DFT results

Compound, Space group, Case, Functional, Remark, Result, measured
La2Bi, I4/mmm, -, vdW-DF, doubtful: it includes the strain energy of another functional's geometry, ΔHf -0.70 eV per atom, -
rock-salt AgCl, "Fm-3m, #225", initial structure: P21/m, GFN1-xTB (tight binding), -, energy difference ΔE vs. the rock salt (B1) structure 0.02 meV atom⁻¹, -
rock-salt NaI, -, at a pressure of 2 GPa, HSE06@PBE, -, calculated lowest direct bandgap 4.972 eV, NaI (Fm-3m) at ambient pressure: band gap 5.9 eV (at an uncertain temperature)
copper silver iodide (CuAg3I4), "P-43m, #215", -, vdW-DF, -, VRH shear modulus G 4.20 GPa; E_Hill 11.90 GPa; maximum zone-centre phonon frequency ω_max of the modelled cell 114.9 cm^-1; enthalpy of mixing ΔH_mix from the F-43m end members CuI and AgI 2.539 meV atom⁻¹; Poisson's ratio (Hill) 0.418; isotropic aggregate VP 2.449 km/s, -